DFT results

BiPb2Pd8 (C2/m, no. 12) by vdW-DF3-opt2 → computed E_gap 0.00 eV
AcKCl4 (Imma, no. 74) by DFT-HSE06 → computed E_gap 5.98 eV
Bi2RuAlO6 (R-3) by DFT-HSE06 → computed E_gap 0.00 eV
AgRuW2 (P4/mmm, no. 123) by WC → computed E_gap 0.00 eV
C2N4O4Te3 (C2/c, no. 15), ε_[100] = +1%, uniaxial by PBEsol+D3(BJ) → computed E_gap 0.77 eV
GeClF3 (Cmc21, no. 36), P = 3 GPa by r2SCAN0 → computed E_gap 7.35 eV
Mg2Mn2S3Se (R3m) by DFT-HSE06 (remark: not the ground state) → computed E_gap 2.24 eV
C10H22Cl4Se2Sn (C2/c, no. 15), P = 0.5 GPa by TM → computed E_gap 3.16 eV
La4Ni6Pt2SiGe7 (I-42m) by SG4 → computed E_gap 0.00 eV
NOBr (Pnma, no. 62) by evGW0@r2SCAN → computed E_gap 2.84 eV
PtSe2 (Pa-3, no. 205) by SCAN → computed E_gap 0.00 eV [experimental value: PtSe2 (1T, P-3m1): band gap 0.62 eV (film, bilayer, scanning tunneling spectroscopy)]
PtCaO3 (P6322, no. 182) by evGW0@r2SCAN → computed E_gap 4.58 eV
C5H6O2 (P21/c, no. 14) by HSE06+D3(BJ) (remark: doubtful: the cell isn't fully relaxed) → computed E_gap 4.14 eV
SnCuO2 (C2/m, no. 12) by HSE06+D3(BJ) → computed E_gap 1.98 eV
Hf2FeSi2 (Immm, no. 71) by DFT-HSE06 → computed E_gap 0.00 eV
AgK2Cs3Sb2 (R-3m, no. 166) by DFT-HSE06 → computed E_gap 1.53 eV
Nb3C2 (P4/mbm) by DFT-HSE06 → computed E_gap 0.00 eV
Sn2Rh3Ca (P6/mmm, no. 191) by DFT-r2SCAN → computed E_gap 0.00 eV
CuSrAs (I41md, no. 109) by optB88-vdW (remark: doubtful: so small a gap may close between the k-points) → computed E_gap 0.04 eV
S (C2/c), at 4 GPa by PBEsol0 → computed E_gap 3.57 eV [experimental value: S (orthorhombic, Fddd) at ambient pressure: band gap 2.6 eV]
Ir3V3Ge2Si (P-62m, no. 189) by PBEsol+DMFT → computed E_gap 0.00 eV
low cristobalite (SiO2) by DFT (LDA) → computed E_gap 5.41 eV [experimental value: SiO2 (P3121): band gap 8.6 eV (XPS valence edge plus core-level electron energy loss onset)]
Al5BN5P (Cm, no. 8), in the Ga5BN5P lattice by DFT-HSE06 → computed E_gap 1.46 eV
Pd2Nb (Immm, no. 71), ε_[100] = +3%, uniaxial by DFT-HSE06 → computed E_gap 0.00 eV